- tetragonal Rb$_{2}$OsCl$_{4}$Br$_{2}$ (space group I4/mmm): LDA calculated band gap 0.0 eV
- monoclinic Cu$_{2}$InSe$_{2}$S(010) slab (space group Cc), 5.9 Å film: HSE06 calculated band gap 0.0 eV
- Nb6Ni7, (10-11) film, about 8 Å thick, with Ta for the outermost Nb: HSE06 calculated band gap 0.0 eV
- monoclinic PdFe$_{5}$Pt (space group Cm): SCAN+rVV10 calculated band gap 0.0 eV
- orthorhombic Sc$_{2}$Ti$_{2}$MoAl$_{3}$ (space group F222): AM05 calculated band gap 0.0 eV
- chalcopyrite BeGeAs$_{2}$(110) slab, 15.3 Å film: HSE06 calculated band gap 0.8 eV
- La2GaAl5 (space group Amm2), (010) surface, 13.2 Å film: HSEsol+SOC calculated band gap 0.0 eV
- tetragonal BaMg$_{2}$Bi$_{2}$(101) slab (space group I4/mmm), 8.8 Å film: PBEsol calculated band gap 0.6 eV
- tetragonal Mn$_{2}$Al (space group I4/mmm): HSE06 calculated band gap 0.0 eV
- hexagonal LaRhGe(11$\bar{2}$0) slab (space group P6$_{3}$/mmc), 4.2 Å film: HSE06 calculated band gap 0.0 eV
- La3Co3Sb (space group P63/m), (0001) surface, 8.5 Å film: HSE06 calculated band gap 0.0 eV
- orthorhombic Co$_{3}$NiCu$_{3}$ (space group Imm2): BEEF-vdW calculated band gap 0.0 eV
- trigonal La$_{2}$AgIn$_{3}$(11$\bar{2}$0) slab (space group P3m1), 7.3 Å film: PBEsol calculated band gap 0.0 eV
- monoclinic PTe (space group C2/m): HSE06+D3(BJ) calculated band gap 0.0 eV
- tetragonal ordered Nb$_{2}$W$_{2.5}$Mo$_{0.5}$(110) slab (space group P4/mmm), 9.0 Å film: optPBE-vdW calculated band gap 0.0 eV
- HfZr3Re8 (space group P3m1): PBEsol calculated band gap 0.0 eV
- orthorhombic ordered In$_{0.75}$Al$_{0.25}$Sb (space group Amm2): LDA (VWN) calculated band gap 0.0 eV
- trigonal Mg$_{3}$Y$_{2}$Au$_{4}$ (space group P$\bar{3}$m1): r2SCAN+SOC calculated band gap 0.0 eV
- tetragonal Np (neptunium) (space group P4/nmm), (100) surface plane, 11.4 Å film: PBEsol calculated band gap 0.0 eV [expt.: bulk Np (β, P4/nmm): band gap 0 eV (metallic, no gap)]
- monoclinic Cu$_{2}$BiO$_{3}$ (space group P2$_{1}$/c): HSE06 (remark: doubtful) calculated band gap 0.9 eV
- orthorhombic Ba$_{2}$HgAsBi (space group Cmc2$_{1}$): HISS calculated band gap 0.3 eV
- orthorhombic Mg$_{5}$Rh$_{6}$Bi(010) slab (space group Cmmm), 19.8 Å film: HISS calculated band gap 0.0 eV
- orthorhombic ordered GeS$_{0.5}$Se$_{0.5}$ (space group Pmc2$_{1}$), sheet, 2 layers: HSE06@PBE calculated band gap 1.7 eV [expt.: bulk GeS0.5Se0.5 (alloy, Pnma): band gap 1.38 eV (polarised absorption and photoreflectance)]
- MnRuCoGa (space group F-43m), (110) surface, 6.1 Å film: HSE06 calculated band gap 0.0 eV
- hexagonal Mg$_{3}$Y$_{3}$CuZn$_{2}$ (space group P$\bar{6}$2m): HISS calculated band gap 0.0 eV
- trigonal HfZr$_{2}$Ru$_{3}$(10$\bar{1}$0) slab (space group P$\bar{3}$m1), 7.9 Å film: HISS calculated band gap 0.0 eV
- cubic HfRuCoAl(110) slab (space group F$\bar{4}$3m), 6.5 Å film: HSE06 calculated band gap 0.0 eV
- Cr8Ru (space group I4/mmm), (110) surface, 12.1 Å film: HSE12 calculated band gap 0.0 eV
- Pd3NiZn2 (space group Cmmm), (010) surface, 6.3 Å film: HISS calculated band gap 0.0 eV
- tetragonal Hf$_{2}$ZrNbN$_{4}$ (space group I$\bar{4}$m2): HSEsol calculated band gap 0.0 eV
- tetragonal TlHF$_{2}$(100) slab (space group I4/mcm), 8.8 Å film: HSE06 calculated band gap 5.0 eV
- orthorhombic Sr$_{5}$CaZn$_{6}$ (space group Cmmm): HISS calculated band gap 0.0 eV